Simulation summary

Compound & Space group & Case & Method & Remark & Result & experimental value \\
\hline
trigonal CsYBiH & P3m1 & - & DFT-HSE06 & - & calculated band-gap energy 2.48 eV & - \\
trigonal BaSnSeO$_{6}$ & P312 & - & DFT-HSE06 & - & calculated E$_{g}$^dir 4.274 eV & - \\
tetragonal Sc$_{3}$CoNi$_{2}$ & P4/mmm & - & DFT (LDA) & - & electronic DOS in a window of about ±0.4 eV centered on the Fermi energy 0.685 states/eV per atom; largest on-site spin moment 0.000 Bohr magnetons & - \\
tetragonal TaMoVCrC$_{2}$ & P4mm & ε = +2% along [110], all other strain components zero & DFT-HSE06 & - & lowest zone-center optical phonon frequency (negative if imaginary) 145.6 1/cm & - \\
cubic Sr$_{2}$AlVO$_{6}$ & Fm-3m & - & PET-MAD-S 1.6 (machine-learned potential) & - & volume 10.9 Å³ per atom & - \\
rhombohedral ordered CdS$_{0.25}$Se$_{0.75}$ & R3m & (0001) in-plane biaxial strain of -2% & PET-OMat-S (machine-learned potential) & - & volume 28.2 Å³ per atom & - \\
Cd3Zn2Se2Te3 & Imm2 & -2% biaxial strain in the (010) plane & PET-OMat-S (machine-learned potential) & without LO-TO splitting & top zone-centre optical mode 192 1/cm & - \\
orthorhombic Cu$_{2}$CdPbO$_{2}$Te$_{2}$ & Fmm2 & at a pressure of 2 GPa & DFT-HSE06 & - & volume 20.5 Å³ per atom & - \\
tetragonal PtPd$_{2}$Cu & P4/mmm & - & PET-MAD-S 1.6 (machine-learned potential) & - & arithmetic mean of the Voigt and Reuss shear moduli 61.60 GPa; E$_{VRH}$ 166.7 GPa; C11 240.0 GPa; C12 159.4 GPa; C13 165.6 GPa; C33 240.8 GPa & - \\
monoclinic Na$_{3}$InP$_{2}$O$_{8}$ & C2/m & - & HSE06+BSE & - & electron–hole binding energy of the lowest direct excitonic state 0.869 eV; refractive index n at 589 nm with electron-hole interaction 1.713 & - \\
hexagonal TiPdGe & P-6m2 & - & DFT-r2SCAN & - & bulk resistivity at room temperature 25.2 micro-ohm cm & - \\
Cs2Ta2TeSSe4 & P1 & - & DFT-HSE06 & - & conduction-band effective mass 1.19 m0 & - \\
tetragonal Nb$_{2}$In & I4/mmm & - & DFT-r2SCAN & - & length of lattice vector a 3.498 angstrom; cell parameter along the c axis 9.491 angstrom; theoretical density 8.599 g/cm^3; average nearest-neighbor distance ⟨d$_{NN}$⟩ 2.873 angstrom & - \\
tetragonal Zr$_{2}$CuH$_{2}$ & I4/mmm & - & SevenNet-0 (machine-learned potential) & - & volume 12.6 Å³ per atom & - \\
TaNiSi & P-62m & - & DFT-r2SCAN & - & basal-plane resistivity due to electron-phonon scattering at 300 K 193.2 micro-ohm cm; c-axis ρ$_{e}$-ph at 300 K 70.05 micro-ohm cm; total EPC strength λ 0.707; electron MFP at 300 K 2.315 nm & - \\
B11 TiCu & - & (110) in-plane biaxial strain of +1.5% & DFT-HSE06 & - & electronic DOS in a window of about ±0.2 eV centered on the Fermi energy 0.462 states/eV per atom; Fermi velocity averaged over the Fermi surface 4.698 10⁵ m/s; elastic strain energy 5.616 meV/atom; mean in-plane stress (negative in compression) 4.069 GPa & - \\
monoclinic Y$_{3}$Sc$_{2}$AlN$_{6}$ & C2/m & - & DFT-PBEsol & without LO-TO splitting & top zone-centre optical mode 623 1/cm & - \\
trigonal CdTiTeO$_{6}$ & P312 & - & MACE-MPA-0 (machine-learned potential) & - & arithmetic mean of the Voigt and Reuss shear moduli 47.22 GPa; E$_{VRH}$ 124.0 GPa; C11 239.2 GPa; C12 115.4 GPa; C13 61.23 GPa; C33 122.7 GPa & - \\
hexagonal Mg$_{3}$IrNi$_{2}$In$_{3}$ & P-62m & - & optB88-vdW & - & electronic DOS in a window of about ±0.2 eV centered on the Fermi energy 0.421 states/eV per atom & - \\
Ag2PtF6 & R-3 & - & DFT-HSE06 & doubtful: it relaxed to a cell whose proportions differ from the given one's by over 8% & conduction-band effective mass 0.59 m0 & - \\
tetragonal Pt$_{4}$Ag$_{6}$LiAu & I4/mmm & - & HSE12s & - & volume 16.3 Å³ per atom & - \\
tetragonal Co$_{2}$RuSi$_{2}$ & I4/mmm & - & DFT-HSE06 & - & calculated band-gap energy 0.00 eV & - \\
tetragonal Zn$_{4}$CuSi & P4/mmm & - & WC & - & electronic DOS in a window of about ±0.2 eV centered on the Fermi energy 0.262 states/eV per atom & - \\
HfTiPt2W2 & Imm2 & on the lattice of HfTiNi2W2 & r2SCAN+rVV10 & - & electronic DOS in a window of about ±0.2 eV centered on the Fermi energy 0.816 states/eV per atom & - \\
monoclinic ordered Na$_{1.5}$Li$_{0.5}$SrO$_{2}$ & Cm & - & mTASK & doubtful & hole conductivity effective mass (directional harmonic mean) 2.967 m0 & - \\
rhombohedral ordered Mg$_{0.5}$Cd$_{0.5}$O & R3m & (0001) in-plane biaxial strain of +2.4% & DFT-PBEsol & - & volume 14.4 Å³ per atom & - \\
rhombohedral ordered Cd$_{0.2}$Hg$_{0.4}$Zn$_{0.4}$S & R3m & - & DFT-r2SCAN & - & theoretical density 5.766 g/cm^3; average nearest-neighbor distance ⟨d$_{NN}$⟩ 2.419 angstrom; length of lattice vector a 4.009 angstrom; cell parameter along the c axis 49.94 angstrom; mean distance between the sulfur site and the 4 closest atoms 2.474 angstrom & - \\
trigonal ordered Cd$_{0.25}$Zn$_{0.75}$O & P3m1 & - & HISS+SOC & - & calculated E$_{g}$^dir 2.469 eV & Cd0.25Zn0.75O (alloy, P63mc): band gap 2.46 eV (film, near-band-edge luminescence) \\
tetragonal HfTiNbN$_{3}$ & I4mm & - & sX-LDA & - & electronic DOS in a window of about ±0.2 eV centered on the Fermi energy 0.270 states/eV per atom & - \\
trigonal ordered In$_{0.25}$Ga$_{0.75}$P$_{0.75}$Sb$_{0.25}$ & P3m1 & - & PBE0 & - & calculated E$_{g}$^dir 1.026 eV & - \\
Cu2CdSnS2Se2 & C2 & - & PET-OMAD-S (machine-learned potential) & - & volume 22.3 Å³ per atom & - \\
rhombohedral ordered CdSe$_{0.2}$Te$_{0.8}$ & R3m & - & DFT-HSE06 & - & calculated band-gap energy 1.23 eV & CdSe0.2Te0.8 (alloy, F-43m): band gap 1.43 eV (photoluminescence) \\